Simulation summary

Compound; Space group; System; Method; Remark; Result; lab value
Cu7Ag; P4/mmm; spin-orbit: if heavy; anisotropic Eliashberg theory in r²SCAN; -; anisotropic Eliashberg T_c (r2SCAN, with any spin-orbit correction) 0.0 K; -
SrZnSbF; P4/nmm; -; r²SCAN; -; net magnetization 0.00 μB per atom; -
La2Pt2O7; Fd-3m; -; r²SCAN; -; "mass density 8.85 g/cm^3; cohesive energy per atom 5.66 eV atom⁻¹"; -
spinel ZnGa2O4; Fd-3m; temperature: 300; r²SCAN; -; "largest principal value of the r2SCAN BTE lattice thermal conductivity tensor at 300 K 23.80 W/m-K; average LTC at 300 K excluding isotope scattering, from r2SCAN Boltzmann transport calculations 24.18 W/m-K; Γ_4ph/Γ_total of heat-carrying phonons at 300 K (r2SCAN, BTE) 4.1 %; phonon MFP at 50% of cumulative κ_L at 300 K from the Boltzmann transport equation with r2SCAN 182.6 nm; lattice thermal conductivity κ_a at 300 K from r2SCAN BTE calculations 23.80 W/m-K; b-axis lattice thermal conductivity at 300 K from the Boltzmann transport equation with r2SCAN 23.80 W/m-K"; thermal conductivity = 22.1 W/(m K) (single crystal, 295 K, laser flash diffusivity)
Te4O9; R-3; -; r²SCAN+rVV10; -; "mass density 5.99 g/cm^3; ΔE vs. competing phases -5 meV atom⁻¹; cohesive energy per atom 3.83 eV atom⁻¹"; density = 5.9 g/cm³ (single crystal)
MgF2; Pa-3; -; Boltzmann equation in r²SCAN; -; "fraction of the phonon thermal conductivity carried by interband tunneling at 300 K (r2SCAN BTE) 8.52 %; ratio of maximum to minimum directional lattice thermal conductivity at 300 K from the Boltzmann transport equation with the r2SCAN functional 1.00; smallest eigenvalue of the κ_L tensor at 300 K (r2SCAN-BTE) 9.76 W/m-K; average phonon broadening relative to mode frequency at 300 K from the BTE with the r2SCAN functional 1.67 %; r2SCAN direction-averaged lattice thermal conductivity κ_L at 300 K 9.76 W/m-K"; MgF2 (P42/mnm): thermal conductivity = 0.151 W/(cm K) (293 K)
Ag4Sn3Se8; R-3m; (10-14)-oriented surface; r²SCAN+rVV10; -; work function φ 5.49 eV; -
Li2C2 (dilithium acetylide); Immm; -; r²SCAN+rVV10; -; bulk modulus B 45 GPa; bulk modulus = 39 GPa (powder, synchrotron XRD in a diamond anvil cell)
Zr5AlPb2; I4/mcm; -; r²SCAN; -; V/N 22.4 Å³ per atom; -
kesterite Ag2ZnGeS4; -; -; r²SCAN; -; clamped-ion permittivity ε_∞ computed with the r2SCAN functional 6.48; -
NaInS2; R-3m; -; r²SCAN+rVV10; -; largest principal value of the r2SCAN BTE lattice thermal conductivity tensor at 300 K 3.80 W/m-K; -
Ir3Si; I4/mcm; (103)-oriented surface; PBEsol; -; surface energy 2.96 J/m2; -
Al5Te4Se4; F-43m; -; r²SCAN; -; net magnetization 0.00 μB per atom; -
Ti8ON3; C2/m; -; r²SCAN with the coupling to phonons; -; linear specific heat coefficient at the r2SCAN level 45.69 mJ/(mol K²); -
Sc4GeSe3; I4/mmm; -; r²SCAN; -; "plasma frequency anisotropy ω_p,mid/ω_p,max along the principal axes 1; solar absorptivity of a planar surface 57 %; luminous transmittance in daylight (10 nm film) 44 %; −ε_1/ε_2 at 633 nm 0.00; reflectivity at 633 nm 33 %; reflectance contrast between polarisations at 633 nm 1 points"; -
ZnInAsSe; R3m; (01-18)-oriented surface; r²SCAN+rVV10; -; surface energy 0.60 J/m2; -
ZrCoGe2; P4/nmm; -; r²SCAN+rVV10; -; bulk modulus B 121 GPa; -
Zr3Ag4Zn2; Cccm; -; r²SCAN; -; "mass density 8.62 g/cm^3; ΔE vs. competing phases 24 meV atom⁻¹; cohesive energy per atom 3.65 eV atom⁻¹; DOS(E_F) 0.33 per eV per atom"; -
rock salt zirconium monoarsenide; -; -; r²SCAN; -; V/N 20.3 Å³ per atom; ZrAs (P63/mmc): volume = 20.16 Å³/atom (diffraction)
CdSnSbP; I2_12_12_1; -; r²SCAN+rVV10; -; computed band gap E_g 0.08 eV; -
ScGeTe4; Cmc2_1; -; r²SCAN+D4; -; "mass density 5.78 g/cm^3; ΔE vs. competing phases 55 meV atom⁻¹; DOS(E_F) 0.29 per eV per atom"; -
BiScS3; P2_1/m; -; HSE06; -; computed lowest direct bandgap 2.34 eV; -
CoNi; R-3m; -; r²SCAN+DMFT at 600 K with a fixed double counting, paramagnetic, from the conductivity under 0.5 eV; -; plasma energy ħω_p from σ_1(ω) below 0.5 eV in dynamical mean-field theory 6.50 eV; -
Ge2MoO6; C2/c; -; r²SCAN+U+rVV10; -; "shear modulus 49 GPa; elastic modulus 122 GPa"; -
Li3YIn4; Fmm2; -; r²SCAN; -; "shear modulus 25 GPa; elastic modulus 63 GPa"; -
Y2Ni2Al; Immm; -; r²SCAN; -; bulk modulus B 96 GPa; -
TaNi4Al3; P4/mmm; -; r²SCAN, for the best-conducting or the mean polarisation; above a zero of ε1 at 1.49 eV that is too damped to count; lowest plasmon energy for the most conductive or the average polarisation 18.37 eV; -
L12 Mn3Sb; Pm-3m; (110)-oriented surface; r²SCAN; -; work function φ 3.74 eV; -
InGeO3; P-31m; -; r²SCAN; -; formation energy -1.73 eV atom⁻¹; -
NbV2S; Cmcm; -; r²SCAN; -; computed band gap E_g 0.00 eV; -
Mg2IrAl; F-43m; (100)-oriented surface; r²SCAN; -; surface energy 1.04 J/m2; -
La5Pt2Al3; Cmcm; -; r²SCAN; -; "mass density 7.11 g/cm^3; ΔE vs. competing phases 47 meV atom⁻¹; cohesive energy per atom 4.93 eV atom⁻¹; DOS(E_F) 0.80 per eV per atom"; -